First-principles data

According to DFT-HSE06, orthorhombic PuIn₂ (Cmmm, orthorhombic) (+0.75% equibiaxial strain in (100)) (remark: not the ground state) has a net magnetic moment μ of 0.00 μB per atom. According to DFT-r2SCAN, tetragonal Mn₂Co₄AlGe (P4/mmm, tetragonal) (uniaxial [001] strain of +3%, laterally clamped) has a net magnetic moment μ of 1.15 μB per atom. According to PBEsol+SOC, tetragonal Sc₃CoPt₂ (P4/mmm, tetragonal) (P = 4 GPa) (remark: doubtful) has a net magnetic moment μ of 0.06 μB per atom. According to AM05, trigonal Mn₂Rh₃Sb (P-3m1, trigonal) (+1.5% equibiaxial strain in (0001)) has a net magnetic moment μ of 1.57 μB per atom. Experiment gives MnCoGe (P63/mmc) a saturation moment per atom of 0.92 μB (Ni2In type, approximate). According to HISS, MnCoGe (P63/mmc) has a net magnetic moment μ of 1.50 μB per atom. According to DFT-r2SCAN, triclinic C₆H₆Cl₆FeO₉Ru₂ (P-1, triclinic) (P = 0.5 GPa) has a net magnetic moment μ of 0.13 μB per atom. According to DFT-r2SCAN, Co2NiIrAl4 (Pmm2) has a net magnetic moment μ of 0.19 μB per atom. According to DFT-HSE06, trigonal Mg₃Mn₃Se₂Te₄ (P3m1, trigonal) has a net magnetic moment μ of 1.25 μB per atom. According to r²SCAN0, rhombohedral CrNiF₆ (R-3, rhombohedral) (-3% equibiaxial strain in (0001)) has a net magnetic moment μ of 0.00 μB per atom. At the DFT-r2SCAN level, tetragonal Ni₄Cu₃ (I4/mmm, tetragonal) (+1.5% (001) biaxial strain, out-of-plane dimension fixed) shows a net magnetic moment μ of 0.36 μB per atom. According to DFT-r2SCAN, FeSbO4 (I41md) (+2.4% biaxial strain in the (001) plane) has a net magnetic moment μ of 0.00 μB per atom. At the DFT-r2SCAN level, monoclinic FeCo₃Au₃ (Cm, monoclinic) (+1.5% uniaxial deformation along [100]) shows a net magnetic moment μ of 1.27 μB per atom. According to AM05, cubic MnRh (Pm-3m, cubic) (up-up-down magnetic order) has a net magnetic moment μ of 0.67 μB per atom. According to DFT-r2SCAN, orthorhombic MgVO₃ (Cmcm, orthorhombic) (-1% equibiaxial strain in (010)) has a net magnetic moment μ of 0.20 μB per atom. At the DFT-r2SCAN level, rhombohedral CoMnF₆ (R-3, rhombohedral) shows a net magnetic moment μ of 0.00 μB per atom. At the DFT-PBEsol level, Ir4Mn (C2/m) (at 8 GPa) shows a net magnetic moment μ of 0.00 μB per atom. According to v2-sregTM, tetragonal MnPtNi₂ (P4/mmm, tetragonal) has a net magnetic moment μ of 1.25 μB per atom. At the DFT-HSE06 level, orthorhombic SnFeH (Pmma, orthorhombic) shows a net magnetic moment μ of 0.66 μB per atom. At the rev-vdW-DF2 level, W2CrTe4Se2 (P3m1) shows a net magnetic moment μ of 0.23 μB per atom. According to DFT-PBEsol, cubic Ni₃In (Pm-3m, cubic) (magnetic ordering: ferromagnetic) has a net magnetic moment μ of 0.17 μB per atom. According to DFT-HSE06, orthorhombic Co₃Pd (Pmmn, orthorhombic) has a net magnetic moment μ of 1.55 μB per atom. Measurements on unstrained MnSi0.5Ge0.5 (alloy, B20 cubic chiral, P213) find a saturation moment per atom of 0.5 μB (high-field magnetization). According to AM05, monoclinic ordered MnSi₀.₅Ge₀.₅ (P2₁, monoclinic) (+1.6% equibiaxial strain in (001)) has a net magnetic moment μ of 0.52 μB per atom. According to DFT-HSE06, tetragonal K₂MnCl₄Br₂ (I4/mmm, tetragonal) (-1.2% uniaxial deformation along [001]) has a net magnetic moment μ of 0.33 μB per atom. At the AM05 level, Li14Mn2O9 (P-3) (+2% biaxial strain in the (0001) plane) shows a net magnetic moment μ of 0.40 μB per atom. According to DFT-HSE06, trigonal Cs₂MnF₆ (P-3m1, trigonal) (-2% equibiaxial strain in (0001)) has a net magnetic moment μ of 0.33 μB per atom. According to mBEEF, Ti2Co3Cu (R-3m) (remark: doubtful) has a net magnetic moment μ of 0.28 μB per atom. At the DFT-r2SCAN level, CsRbNiF5 (Imm2) shows a net magnetic moment μ of 0.12 μB per atom. At the DFT-PBEsol level, rhombohedral NiIn₂SnO₆ (R3, rhombohedral) shows a net magnetic moment μ of 0.20 μB per atom. According to DFT-r2SCAN, MgCo3V4O12 (Im-3) has a net magnetic moment μ of 0.65 μB per atom. According to WC, hexagonal NiAuCo₃In (P-6m2, hexagonal) has a net magnetic moment μ of 0.84 μB per atom. At the TASK level, monoclinic Fe₂P₂O₇ (C2/m, monoclinic) (+1% uniaxial deformation along [010]) shows a net magnetic moment μ of 0.73 μB per atom. According to DFT-r2SCAN, trigonal FeCo₉Pt₂ (P3m1, trigonal) (+3% (11-20) biaxial strain, out-of-plane dimension fixed) has a net magnetic moment μ of 1.68 μB per atom.